First-principles data

With revPBE+D3, we obtain for half-Heusler CoTiSb an elastic stiffness c33 of 299 GPa, an elastic stiffness c44 of 78.7 GPa and an elastic stiffness c66 of 78.7 GPa.
Calculations on MgNb2O6 (Pbcn) with PBE yield a static dielectric constant κ of 24.3. Experiment gives it a static permittivity of 21.4 (ceramic, at microwave frequencies).
With G0W0 and the Bethe-Salpeter equation, for the lowest exciton, which may be dark or indirect, we obtain for Rb2Zn3Se4O12 (P2_1/c, No. 14) (on the r2SCAN structure) a calculated Eg^opt of 5.62 eV.
Calculations on AuRbCl4 (C2/c, No. 15) with LAK yield a calculated VBM–CBM gap of 2.15 eV. When AuRbCl4 (C2/c) is measured, the optical gap is 2.37 eV (layered ABX4 type, monoclinic, powder absorption spectroscopy).
Calculations on VLaI5O16 (P2_1/c, No. 14) with revPBE yield a net spin moment of 0.04 μ_B/atom.
With PET-OMat, Reuss's bound at 300 K, on a structure that the potential relaxed and DFT didn't, we obtain for rutile SnO2 (P4_2/mnm, No. 136) a bulk elastic modulus of 160 GPa. In experiments on SnO2 (P42/mnm), the bulk modulus is 203 GPa (rutile).
With an optimally tuned hybrid, we obtain for villiaumite (NaF) (on the r2SCAN structure) a calculated VBM–CBM gap of 12.57 eV. Experimentally, NaF (Fm-3m) has a band gap of 11.5 eV (approximate).
Calculations on L21 SnTiNi2 with HSE06 yield a net spin moment of 0.00 μ_B/atom.
Calculations on α-GaCuO2 with revPBE yield an a-axis length of 3.041 Å and a c-axis lattice parameter of 17.425 Å. In experiments on it, a = 2.98 Å (delafossite).
Calculations on HgIn2S4 (Fd-3m) with revPBE yield an E_f of -0.39 eV/atom.
Calculations on Na (Im-3m, No. 229) with LDA yield a G_iso of 3.18 GPa, an isotropic Young's modulus of 8.54 GPa, an isotropic Poisson's ratio of 0.345, an elastic stiffness c11 of 10.3 GPa, an elastic stiffness c12 of 8.7 GPa and an elastic stiffness c13 of 8.7 GPa. In the lab, it shows a shear modulus of 2.53 GPa (bcc, 298 K), a Young's modulus of 6.8 GPa (bcc), a Poisson's ratio of 0.34 (bcc, 298 K), a C11 of 7 GPa (single crystal, 300 K) and a C12 of 6.2 GPa (300 K).
With PBEsol-1/2, we obtain for CuMnO2 (C2/m) (on the r2SCAN+U structure) a calculated min. direct gap of 0.83 eV.